triclinic TiHfN2 (P1), neutral Ti vacancy (site 1 of 3), 24-site supercell by GGA-PBE -> average nearest-neighbor outward relaxation at the defect site 0.092 Å, largest atomic shift in the host crystal 0.109 Å
Cu4SO (P-43m) by GGA-PBE -> CBM effective mass 0.59 m_0
trigonal Sn2HfS5Se (P3m1) by r2SCAN+rVV10 -> theoretical widest gap in the density of states around EF 1.045 eV, theoretical gap between the highest occupied and lowest unoccupied levels 1.045 eV
zinc-blende SiGe (F-43m), (110) surface, 7.9 Å film, hydrogen-capped by GGA-PBE -> electron affinity 3.26 eV
ZrTaSnS6 (Cm) by PBE+D3(BJ) -> mean spacing of neighbouring layers 5.698 Å
orthorhombic Ga2Al2ZnCdO8 (Imm2) by PBEsol+U (remark: doubtful) -> hole effective mass mh* harmonically averaged over directions 1.098 m_0
(100)-oriented orthorhombic SnGe surface (Fmmm), thickness t = 5.5 Å by GGA-PBE -> specific surface energy 0.39 J m⁻²
triclinic Si3GeS4Se4 (P1) by GGA-PBEsol -> CBM effective mass 0.65 m_0
(0001)-oriented rhombohedral Y2O3 surface (R-3c), thickness t = 7.6 Å by GGA-PBE -> electron affinity 1.40 eV; vs measured: Y2O3 (Ia-3): electron affinity = 1.84 eV
brucite MgH2O2 (P-3m1), sheet, 2 layers by HSE06@PBE -> electron affinity 0.86 eV
rhombohedral Ga2NP (R3m) by GGA-PBE (remark: doubtful) -> density of states N(E) averaged over approximately EF ± 0.4 eV 0.065 states/eV per atom
monoclinic ZrHfS4 (P2/m), Sb substituting for Hf, 1 in every 4 substituted by r2SCAN+rVV10 -> theoretical widest gap in the density of states around EF 0.892 eV, theoretical gap between the highest occupied and lowest unoccupied levels 0.000 eV
orthorhombic Zr3HfO8 (Immm) by GGA-PBE -> lattice constant a 6.512 Å, unit cell dimension b 6.914 Å, unit cell dimension c 6.922 Å
rhombohedral NbSiC2 (R3m), Ga substituting for Si, 1 in every 7 substituted by GGA-PBEsol -> density of states N(E) averaged over approximately EF ± 0.4 eV 0.371 states/eV per atom
D022 Ni3V by GGA-PBE -> lattice constant a 3.529 Å, unit cell dimension c 7.214 Å; vs measured: a = 3.522, c = 7.184 Å (diffraction)
(11-20)-oriented trigonal ZnMgO2 surface (P3m1), thickness t = 4.9 Å by SevenNet-l3i5 (machine-learned potential) -> specific surface energy 1.13 J m⁻²
MgZn4O5 (R3m) by GGA-PBE -> formation energy from the elements -1.67 eV atom⁻¹
monoclinic MoWSSe3 (Cm), two-dimensional crystal, 1-layer-thick film by DFT-LDA -> hole effective mass mh* harmonically averaged over directions 0.551 m_0
K2NiF4-type RuBa2O4 (I4/mmm) by GGA-PBEsol -> density of states N(E) averaged over approximately EF ± 0.2 eV 0.560 states/eV per atom
monoclinic Sn2Si3GeN8 (Pm), neutral N vacancy (site 3 of 8), 28-site supercell by PBEsol+D3(BJ) (remark: doubtful) -> cell spin magnetic moment 0.500 μB, max. atomic spin moment ms 0.258 μB
spinel ZnGa2O4 (Fd-3m), neutral Zn-on-Ga antisite, 28-atom cell by GGA-PBEsol -> cell spin magnetic moment 0.994 μB, max. atomic spin moment ms 0.128 μB
L12 FeNi3 (Pm-3m) by GGA-PBEsol -> atomic volume 10.6 A^3/atom; vs measured: volume = 11.14 Å³/atom (diffraction)
zinc-blende ZnSe (F-43m) by AM05 -> atomic volume 23.2 A^3/atom; vs measured: volume = 22.55 Å³/atom (diffraction)
monoclinic PtZrTa2Se8 (C2) by r2SCAN meta-GGA -> density of states N(E) averaged over approximately EF ± 0.4 eV 0.503 states/eV per atom